vdW-DF3-opt1 gives MgMo5Se8 (space group No. 216) a cell volume per atom of 21.3 Å³/atom.
r²SCAN gives Zn4P6N12S (space group No. 217) (-3% [111] uniaxial strain) a cell volume per atom of 11.7 Å³/atom.
optB88-vdW predicts that HfIrIn5 (space group P4/mmm) has a DOS within ~0.2 eV of E_F of 0.447 states/eV per atom.
RPA@r²SCAN gives ScNi2Zn (space group P4/mmm) a formation energy per atom of -0.37 eV/atom.
GGA-PBEsol gives Fe2AlB2 MAB phase (magnetic configuration: parallel) a net spin moment of 0.47 μB/atom. In the lab, Fe2AlB2 (Cmmm) shows a net moment of 0.48 μB/atom (at 2 K, by magnetometry, on a single crystal).
DD-r²SCANH predicts that C18H14N2S4 (space group No. 14) (biaxially strained by +0.5% in the (100) plane) has a calculated band gap of 3.91 eV.
GGA-PBEsol gives ordered InP0.875Sb0.125 (space group No. 115) a θ_D from the mean sound velocity of 276.2 K.
HSE06+D3(BJ) predicts that C4H9NO4Se (space group No. 7) (biaxially strained by +0.8% in the (001) plane) has a calculated band gap of 5.12 eV.
r²SCAN+rVV10 gives C5H3At2N (space group No. 42) a calculated band gap of 2.72 eV.
MS-B86bl predicts that CoNiAs (space group No. 216) has a cell volume per atom of 12.9 Å³/atom.
GGA-PBEsol predicts that NaScS2 (space group No. 194) has a calculated smallest direct gap of 2.253 eV.
HSE predicts that Mg3Mn3Se2Te4 (space group No. 156) has a calculated band gap of 1.58 eV.
AM05 predicts that Zr2MoAu (space group No. 123) has a DOS within ~0.2 eV of E_F of 0.772 states/eV per atom and an avg. Fermi velocity v_F of 4.045 10⁵ m/s.
r²SCAN predicts that a two-dimensional (2D) nanosheet of ordered W0.5Mo0.5S1.5Se0.5 (-2% in-plane uniaxial strain perpendicular to the shortest lattice vector) (remark: without LO-TO splitting) has a maximum zone-center phonon frequency (no LO-TO splitting) of 447 1/cm.
HSE gives Sr4Ti3O10 (space group No. 139) a calculated band gap of 3.31 eV. Experiment gives Sr4Ti3O10 (I4/mmm) a band gap of 3.39 eV (film, 49.3 nm, in the basal plane, ellipsometry and reflectivity).
DD-RSH-CAM gives Bi2LaGaO6 (space group No. 146) a photon energy at which the absorption coefficient reaches 10 μm⁻¹ of 4.849 eV, a reflectance at 589 nm of 14.94 %, a refractive index n (λ = 589 nm) of 2.260, an optical constant k at λ = 589 nm of 0.000, a refractive index n (λ = 193 nm) of 2.899 and an optical constant k at λ = 193 nm of 1.274.
r²SCAN predicts that Ga2AsSb (space group Fdd2) (I-4 order) has a cell volume per atom of 25.6 Å³/atom.
r²SCAN predicts that Nd2BiO2 (space group No. 139) (remark: doubtful: the cell isn't fully relaxed) has a formation energy per atom of -2.74 eV/atom.
GGA-PBEsol predicts that Mn2ZnGa (space group No. 123) has a calculated band gap of 0.00 eV.
r²SCAN gives Ti3NbCo2 (space group No. 123) a bulk modulus B_0 of 171 GPa.
BEEF-vdW predicts that CrRh4RuAl2 (space group No. 123) has a DOS within ~0.2 eV of E_F of 0.718 states/eV per atom, a degree of spin polarisation around E_F of -16.29 % and a maximum site-projected spin moment of 2.268 μ_B.
MACE-MPA-0 (machine-learned potential) predicts that Mg3Hg3S4Te2 (space group No. 156) has an elastic stiffness constant C44 of 12.24 GPa, a Voigt-Reuss-Hill Poisson ratio ν_VRH of 0.361, an aggregate compressional wave velocity V_P of 3.434 km s⁻¹, a speed of sound (shear waves, polycrystal) of 1.602 km s⁻¹ and a θ_D from the mean sound velocity of 176.2 K.
PET-OMat-S (machine-learned potential) gives MgCd3Zn2Se6 (space group No. 8) (biaxially strained by -1% in the (001) plane) a cell volume per atom of 27.0 Å³/atom.
MS2 predicts that KBaHgSb (space group F-43m) has a calculated band gap of 0.90 eV.